Computed values

A neutral H vacancy (site 1 of 2) in LiH3O2 (C2/m) (48-atom cell) was studied in HSE06+D3, where its average outward movement of the atoms coordinating the defect site equals 0.115 Å and its greatest distance moved by any host atom equals 1.538 Å. Within DFT (r2SCAN), a neutral vacancy on the magnesium sublattice (V_Mg) in cubic Mg4Bi3 intermetallic (I-43d) (28 atoms per supercell) is found to have an average outward movement of the atoms coordinating the defect site of -0.002 Å and a greatest distance moved by any host atom of 0.169 Å. The (111) surface of Sc6Ga2N (Fm-3m) (5.0 Å film) was studied in r2SCAN+rVV10, where its E_vac − EF equals 4.02 eV. rhombohedral BaRhCu2 intermetallic (R3m) was studied in PET-OMat-S (machine-learned potential), where its lowest optical phonon frequency at Γ (imaginary shown as negative) equals 41.80 1/cm. A manganese substitutional on germanium (Mn_Ge) in hexagonal nickel germanide (Ni2Ge) (P63/mmc) (dopant: Mn, 8.33%) was studied in DFT-PBEsol, where its lattice parameter a equals 3.977 Å, its lattice constant c equals 4.998 Å, its ⟨dNN⟩ (dopant site, 11-fold coordination) equals 2.521 Å and its relative change in mean atomic volume equals -0.050 %. Within DFT-PBEsol, a copper substitutional on chromium (Cu_Cr) in orthorhombic francium chromium selenide (Fr2CrSe2) (Ibam) (site fraction 1/6) is found to have a lattice parameter a of 7.456 Å, a b lattice parameter of 14.51 Å, a lattice constant c of 6.649 Å, a ⟨dNN⟩ (dopant site, 4-fold coordination) of 2.490 Å and a relative change in mean atomic volume of -1.090 %. Within DSH, a mercury substitutional on indium (Hg_In) in delafossite AgInO2 (R-3m) (site fraction 1/7) (remark: doubtful) is found to have a cell spin magnetic moment of 0.500 Bohr magnetons and a largest local spin magnetic moment μ_spin of 0.057 Bohr magnetons. Within DFT (r2SCAN), a neutral vacancy on the zinc sublattice (V_Zn) in tetragonal Zr3Co2Zn intermetallic (P4/mmm) (24 atoms per supercell) (remark: doubtful: the cells may be in different spin or electronic states, so their differences needn't come from the stated change) is found to have an electronic DOS in a window of about ±0.4 eV centered on the Fermi energy of 0.689 states/eV per atom and a cell spin magnetic moment of 8.299 Bohr magnetons. monoclinic BaCuCrTeS2 (P21/m) was studied in SevenNet-0 (machine-learned potential), where its heat of formation equals -0.91 eV/atom. Cd substituting for In in Ba2RuInO6 (Fm-3m) (1 in 4) was studied in MACE-MPA-0 (machine-learned potential) (remark: not the ground state), where its energy of substitution equals 1.46 eV. Within hybrid DFT (HSE06), hexagonal calcium zinc germanide (CaZnGe) (P63/mmc) is found to have an electronic DOS in a window of about ±0.4 eV centered on the Fermi energy of 0.183 states/eV per atom. A bismuth substitutional on mercury (Bi_Hg) in orthorhombic ordered Cd0.75Hg0.25S0.5Te0.5 (Amm2) (site fraction 1/4) was studied in hybrid DFT (HSE06), where its calculated maximum gap around the Fermi energy equals 1.228 eV and its calculated gap between the highest occupied and lowest unoccupied levels equals 0.000 eV. Within r2SCAN+D3(BJ), AlTaSeS3 (C2/m) (remark: doubtful: the cell and its end members may not have kept one structure) is found to have a mixing enthalpy with respect to P2/m AlTaS4 and P2/m AlTaSe4 of 1.622 meV/atom. A tantalum substitutional on tungsten (Ta_W) in monoclinic strontium tungsten gallium oxide (SrWGaO5) (C2/c) (site fraction 1/4) was studied in v2-sregTM, where its electronic DOS in a window of about ±0.4 eV centered on the Fermi energy equals 0.281 states/eV per atom. Within r2SCAN+SOC, MnCu2Al Heusler alloy is found to have a magnetic moment of 0.93 μB per atom. In experiments on it, the saturation moment per atom is 1.02 μB (printed as average moment per Mn atom). A selenium substitutional on germanium (Se_Ge) in kesterite Cu2ZnGeS4 (I-4) (site fraction 1/4) was studied in DFT (r2SCAN), where its calculated maximum gap around the Fermi energy equals 0.600 eV and its calculated gap between the highest occupied and lowest unoccupied levels equals 0.600 eV. As measured, undoped Cu2ZnGeS4 (I-4) has a band gap of 2.11 eV (10 K, optical transmission).